{"compound": "chalcopyrite AgGaTe₂", "method": "DFT (r2SCAN)", "cell parameter a [angstrom]": 6.399, "lattice parameter c [angstrom]": 12.02, "lab value": "a = 6.29, c = 11.95 Å (experiment)"}
{"compound": "wurtzite AlP", "space_group": "P63mc", "method": "DFT (PBEsol)", "cell parameter a [angstrom]": 3.866, "lattice parameter c [angstrom]": 6.347}
{"compound": "monoclinic In1 Sb3 Te6", "space_group": "Cm", "system": "2D form, number of layers: 2", "method": "DFT (PBE)", "remark": "doubtful", "VBM depth below vacuum [eV]": 4.8}
{"compound": "Pt3NiSi4", "space_group": "Pmc21", "method": "DFT (r2SCAN)", "remark": "doubtful: it includes the strain energy of another functional's geometry", "heat of formation [eV per atom]": -0.6}
{"compound": "zinc-blende MgTe", "system": "(110) face, 4.6 Å thin film", "method": "PBEsol+SOC", "CBM depth below vacuum [eV]": 3.1}
{"compound": "rhombohedral C1 Ge1 Si1 Sn1", "space_group": "R3m", "system": "(112̄0) face, 5.7 Å thin film", "method": "DFT (PBEsol)", "density of states N(E) averaged over approximately EF ± 0.2 eV [states/eV per atom]": 0.468}
{"compound": "Se1 Te1 Zr1", "system": "2D form", "method": "DFT (PBEsol)", "cell parameter a [angstrom]": 3.812, "height difference Δz between the highest and lowest atoms [angstrom]": 3.381}
{"compound": "cubic Fe1 V1", "space_group": "Pm3̄m", "system": "(110) face, 12.0 Å thin film", "method": "DFT (PBEsol)", "γ_surf [J/m2]": 2.6}
{"compound": "orthorhombic ordered Sc₀.₈In₀.₂N", "space_group": "Immm", "system": "(010) face, 4.5 Å thin film", "method": "DFT (PBEsol)", "CBM depth below vacuum [eV]": 2.9}
{"compound": "orthorhombic Al2 O5 Zr1", "space_group": "Cmcm", "method": "rigid-ion Morse (force field)", "incompressibility [GPa]": 200}
{"compound": "Ge2COS", "space_group": "Cc", "method": "DFT (PBE)", "hole effective mass (harmonic mean over directions) [m₀]": 1.684}
{"compound": "trigonal Ni1 S1", "space_group": "P3̄m1", "method": "DFT (PBEsol)", "density of states N(E) averaged over approximately EF ± 0.4 eV [states/eV per atom]": 0.747}